DFT (r2SCAN) run on hexagonal ZrS (zirconium monosulfide) (P63/mmc, #194) finished: NN Zr–S separation = 2.64 Å
r²SCAN+rVV10 run on orthorhombic Ca2HgSb (Amm2, #38) finished: absorptive part of the interband relative permittivity at 3 eV = 13, absorptive part of the interband relative permittivity at 5 eV = 6.1
DFT (r2SCAN) run on monoclinic Zr2Ti2C3 (C2/m, #12) finished: electric field gradient (EFG) V_zz at zirconium nuclei = 7.46 ×10²¹ V/m², EFG asymmetry parameter η at the Zr site = 0.05, magnitude of the Zr quadrupole coupling constant = 31.7 MHz, highest Zr NQR frequency = 9.51 MHz, electric field gradient (EFG) V_zz at titanium nuclei = -6.04 ×10²¹ V/m², EFG asymmetry parameter η at the Ti site = 0.42
r²SCAN+rVV10 run on Cs2NiP2S6 (P21/c) finished: stiffness coefficient c46 = 0.5 GPa
DFT (r2SCAN) run on orthorhombic FeZn5 (Cmmm, #65) finished: Bader volume averaged over Fe sites = 13.0 Å3, Bader volume averaged over Zn sites = 13.5 Å3
DFT (r2SCAN) run on orthorhombic Sc4CSe2 (Cmmm, #65) finished: CIELAB lightness = 61, color coordinate a* = 5, b* (CIELAB color) = 1, chroma in the CIE L*a*b* colour space = 5
r²SCAN+rVV10 run on orthorhombic AgSbSe2 (silver antimony selenide) (Pnma, #62) finished: E above hull = 28 meV/atom, cohesive energy of the solid = 3.05 eV per atom, ρ_calc = 6.09 g/cm^3, energy of formation including the spin-orbit interaction = -0.197 eV per atom; vs experimental value: AgSbSe2 (Fm-3m): formation enthalpy = -91 kJ/mol (298 K, EMF); AgSbSe2 (halite, Fm-3m): density = 6.6 g/cm³
DFT (r2SCAN) run on Ba2AgAu4Sn3 (P-4m2) finished: D(E_F) = 0.39 per eV per atom
r²SCAN+U run on tetragonal BaNi2Sn2O7 (I4/mmm, #139) finished: NN Sn–O separation = 2.02 Å, NN Ni–O separation = 2.08 Å, NN Ba–O separation = 2.94 Å
DFT (r2SCAN) run on Ba2MgO3 (C2/c) finished: shear modulus = 36.1 GPa, E = 93.7 GPa, Poisson ratio = 0.30, ρ_calc = 5.43 g/cm^3, bulk modulus of elasticity = 75.8 GPa, universal anisotropy index (5G_V/G_R + K_V/K_R − 6) = 0.47
DFT (r2SCAN) run on orthorhombic Sr3In3Ga8 (Immm, #71) finished: absorptive part of the interband relative permittivity at 0.5 eV = 106, absorptive part of the interband relative permittivity at 0.75 eV = 63, absorptive part of the interband relative permittivity at 1 eV = 42, absorptive part of the interband relative permittivity at 1.25 eV = 29, absorptive part of the interband relative permittivity at 1.5 eV = 26, absorptive part of the interband relative permittivity at 2 eV = 25
DFT (r2SCAN) run on hexagonal Y2Pd3Zn (P63/mmc, #194) finished: CIELAB lightness = 79, color coordinate a* = 0.00, b* (CIELAB color) = 3, chroma in the CIE L*a*b* colour space = 3
r²SCAN+rVV10 run on monoclinic Na2UTe3 (C2/m, #12) finished: average Na Bader charge = 0.85 e, average U Bader charge = 1.78 e, average Te Bader charge = -1.16 e
r²SCAN shifted to the HSE06 gap run on CaZnSi2O6 clinopyroxene finished: n at 589 nm along the indicatrix axis 36° from the crystallographic c axis = 1.70, index of refraction along b at a wavelength of 589 nm = 1.71, n(589 nm) at 52° from the a axis = 1.73; vs experimental value: refractive index = 1.72 (powder, at 589 nm, middle principal value, optical microscopy)
DFT (r2SCAN) run on MgPtSc2O6 (R-3) finished: magnitude of the Sc quadrupole coupling constant = 32.8 MHz, highest Sc NQR frequency = 7.02 MHz, electric field gradient (EFG) V_zz at oxygen nuclei = 10.8 ×10²¹ V/m², EFG asymmetry parameter η at the O site = 0.14, magnitude of the O quadrupole coupling constant = 6.66 MHz, highest O NQR frequency = 1.99 MHz
DFT (r2SCAN) run on YVFe11 (Imm2) finished: shear modulus = 78.6 GPa, E = 199 GPa, Poisson ratio = 0.27, ρ_calc = 7.24 g/cm^3, bulk modulus of elasticity = 144 GPa, universal anisotropy index (5G_V/G_R + K_V/K_R − 6) = 0.07